Calculated properties

rock salt tin monotelluride (#225), +1% biaxial strain in the (111) plane by LDA => V/N 31 Å^3/atom; vs experiment: unstrained SnTe (Fm-3m): volume = 31.55 Å³/atom (diffraction)
Sc3Pd2Pt (#123) by r²SCAN+rVV10 => V/N 18 Å^3/atom
Ca6S5Se (#12), -2% uniaxial strain along [100] by r²SCAN => V/N 23 Å^3/atom
AgHg2BSe4 (I-4) by HSE06 => V/N 24 Å^3/atom
Hg3SeTe2 (#115) by r²SCAN => V/N 33 Å^3/atom
Fr4Au4Se3S (#44) by GGA-PBEsol => V/N 36 Å^3/atom
CdHgSe2 (I-42d) by WC => V/N 29 Å^3/atom
Hf2Nb2C3N (#47) by BEEF-vdW => V/N 12 Å^3/atom